With PBEsol, we obtain for a sheet of AlBSb2 a mean in-plane Young's modulus of the sheet of 56.69 N/m.
Calculations on Sr2TiFeO6 (P4/mmm) with PBE yield a density of states within about 0.2 eV of the Fermi level of 0.163 states/eV per atom, a spin polarisation near the Fermi level of -44.70 % and a largest spin moment on one atom of 2.860 μB.
With PET-MAD-S 1.6 (machine-learned potential), we obtain for Au2PbSb2 (Cmcm) a lowest optical phonon at the zone centre (negative if imaginary) of -40.79 cm⁻¹.
With PBEsol, we obtain for ordered Mg0.5Cd0.5ZnSiO4 (C2) ((010) in-plane biaxial strain of -1%) an electron effective mass of 0.34 m_e.
With LDA, we obtain for Be2HfCo (Fm-3m) (remark: doubtful; without LO-TO splitting) a highest zone-center phonon of 560 cm-1.
Calculations on NbRu3O8 (Cmmm) (under 6 GPa) with PBEsol yield a density of states within about 0.4 eV of the Fermi level of 0.515 states/eV per atom.
With PBE, we obtain for La7Mn2Zn (P4/mbm) a formation energy of 0.1 eV/atom.
With PET-MAD-S 1.6 (machine-learned potential), we obtain for ordered Ga0.5Al0.5P (P3m1) a volume of 20 Å³/atom.
Calculations on fergusonite LuTaO4 (C2/c) with MACE-MPA-0 (machine-learned potential) yield a volume of 12 Å³/atom. As measured, LuTaO4 (P2/c) has a volume of 11.92 Å³/atom (diffraction).
With rigid-ion Morse (force field), we obtain for anatase TiO2 (I4_1/amd) (-2% strain applied along the [001] axis) a volume of 11 Å³/atom. In experiments on unstrained TiO2 (I41/amd), the volume is 11.36 Å³/atom (diffraction).
Calculations on Pb2ZrSnO6 (P4/mmm) with PBEsol yield a volume of 14 Å³/atom.
With LDA, we obtain for ScBN2 (P4/mmm) an elastic constant C13 of 145.3 GPa, an elastic constant C33 of 387.9 GPa and an elastic constant C44 of 118.8 GPa.
Calculations on WMoS2Se2 (P3m1) (+1% biaxial strain in the (0001) plane) with GFN1-xTB (tight binding) yield an energy relative to the unstrained cell of 2.163 meV/atom and a mean in-plane stress, positive in tension of 1.860 GPa.
Calculations on γ′-Fe4C (Pm-3m) (ferromagnetic) with r²SCAN (remark: doubtful: it includes the strain energy of another functional's geometry) yield a formation energy of 0.2 eV/atom.
With PBE, we obtain for ScYAlInO6 (R3) an electron effective mass of 0.44 m_e.
Calculations on RuNi3Si8 (Cmmm) with PBE yield a volume of 14 Å³/atom.
Calculations on Cu2Cd3P10 (R3m) (+0.5% strain applied along the [1-100] axis) with WC (remark: doubtful) yield an electron effective mass of 0.23 m_e.
With r²SCAN+D3(BJ), we obtain for TaW3S8 (Pmm2) ((010) in-plane biaxial strain of -3%) a lattice constant a of 3.114 Å, a lattice constant b of 12.38 Å, a lattice constant c of 5.399 Å, a density of 7.891 g/cm³, a mean distance to the nearest neighbour of 2.395 Å and a shortest distance from S to its first shell of neighbours of 2.393 Å.
Calculations on Ta2O5 (Cmmm) ((001) in-plane biaxial strain of -0.5%) with mBJ (remark: doubtful) yield an electron effective mass of 0.54 m_e.
Calculations on Mo3ReS6Se2 (P3m1) with PBE yield a density of states within about 0.4 eV of the Fermi level of 0.213 states/eV per atom.
With HSE06, we obtain for 3C-SiC (F-43m) a theoretical smallest direct gap of 5.835 eV. Experimentally, it has a smallest direct gap of 6.0 eV (3C, 298 K).
With PBEsol, we obtain for C15 CaPd2 (Fd-3m) (under 6 GPa) a density of states within about 0.2 eV of the Fermi level of 0.568 states/eV per atom.
With BLYP, we obtain for RuPtGeSi (P2_1) a volume of 16 Å³/atom.
With SevenNet-l3i5 (machine-learned potential), we obtain for BiPb2TaO6 (Pmm2) (remark: without LO-TO splitting) a highest zone-center phonon of 801 cm-1.